* CsCu3S2 in P-3m1, -1.5% uniaxial strain along [1-100]: PET-MAD-S 1.6 (machine-learned potential) strain energy E_s 0.220 meV per atom, σ_uniaxial (tensile > 0) -0.162 GPa
* PbBi4Te7 in P-3m1: LDA (remark: doubtful: it includes the strain energy of another functional's geometry) formation enthalpy -0.3 eV per atom [experiment: formation enthalpy = -223 kJ/mol]
* CdZn2HgSe2Te2 in Cmm2, +2.25% shear strain between [010] and [100]: MACE-MPA-0 (machine-learned potential) strain energy E_s 0.453 meV per atom, shearing stress 0.215 GPa
* PdTe2 in P-3m1, on the lattice of NiTe2: r²SCAN DOS within ~0.2 eV of E_F 0.460 states/eV per atom
* LaScO3 in P-3m1, on the lattice of LaYO3: PBEsol (remark: without LO-TO splitting) highest-frequency Γ mode without LO–TO splitting 607 cm^-1
* CrFeHgZn in P4mm: MS2 (remark: not the ground state) magnetization M 1.4 μB/atom
* WTaO4 in P-421m, on the lattice of WIrO4: HSEsol calculated E_gap 0.0 eV
* Ir2GaSn in P-6m2: PET-OMAD-S (machine-learned potential) shear modulus (VRH average) 38.86 GPa, Hill Young's modulus E_H 108.1 GPa, elastic stiffness coefficient c11 168.4 GPa, elastic stiffness coefficient c12 149.2 GPa, elastic stiffness coefficient c13 149.1 GPa, elastic stiffness coefficient c33 313.8 GPa
* ordered NiGe0.5Si0.5 in Pmm2, +2% biaxial strain in the (001) plane: PBEsol (remark: doubtful) strain energy E_s 8.213 meV per atom
* AgHf2Sb3 in P-4m2: PBEsol K_0 104 GPa
* ordered CdSe0.5S0.5 in Pmn21, +1.5% biaxial strain in the (001) plane, other dimensions held: LDA (VWN) calculated E_gap 0.3 eV
* NiAs-type MnSb in P63/mmc: PBEsol magnetization M 1.4 μB/atom [experiment: saturation moment per atom = 1.76 μB (extrapolated to 0 K)]
* GeSiN2O in Cc: PBE lattice parameter a 9.211 Å, unit-cell edge length b 5.689 Å, unit-cell edge length c 5.030 Å, ρ 3.647 g/cm3, nearest-neighbor distance averaged over all atoms 1.707 Å, ∠(a, c) of the conventional cell 90.71 degrees
* wurtzite GaN in P63mc: GW (G0W0@PBE) calculated E_gap 2.9 eV [experiment: band gap = 3.39 eV (2H, direct)]
* ScGe2InTe5 in P3m1: LDA DOS within ~0.2 eV of E_F 0.437 states/eV per atom
* Fe5Co2PdNi2 in P4/mmm, -0.75% uniaxial strain along [001]: PBE average transverse strain 0.300 %
* alpha-GeTe in R3m, +2.4% uniaxial strain along [0001]: PBE atomic volume 29 Å3/atom [experiment: unstrained GeTe (Fm-3m): volume = 26.81 Å³/atom (diffraction)]
* Hf2W in Fmmm: MACE-MPA-0 (machine-learned potential) K_0 140 GPa
* cristobalite-like GeSe2 in I-42d, -2.4% uniaxial strain along [100]: PBEsol atomic volume 26 Å3/atom
* HfNbO4 in P-4m2, at 3 GPa: PBE lattice parameter a 3.564 Å, unit-cell edge length c 5.102 Å, ρ 8.592 g/cm3, nearest-neighbor distance averaged over all atoms 2.051 Å, smallest first-neighbour distance of hafnium 2.060 Å, largest Hf–ligand distance in the first coordination shell 2.060 Å
* wurtzite MgTe: PBEsol0 calculated smallest valence-to-conduction band gap at the same k-point 3.990 eV [experiment: band gap = 3.49 eV (β, wurtzite, direct)]
* YSc4InN6 in Amm2, -2.4% biaxial strain in the (001) plane: r²SCAN largest In–ligand distance in the first coordination shell 2.371 Å, ε_zz (z normal to the (001) plane) 2.787 %
* B1 LaSe: PBE DOS within ~0.2 eV of E_F 0.640 states/eV per atom, average electron speed at the Fermi level 6.443 10⁵ m/s, shear modulus (VRH average) 31.60 GPa, Hill Young's modulus E_H 82.26 GPa, elastic stiffness coefficient c11 169.0 GPa, elastic stiffness coefficient c12 19.13 GPa
* Sr2LaRuO6 in R-3, -1.5% biaxial strain in the (11-20) plane: vdW-DF (remark: doubtful) electron band mass 0.81 m_0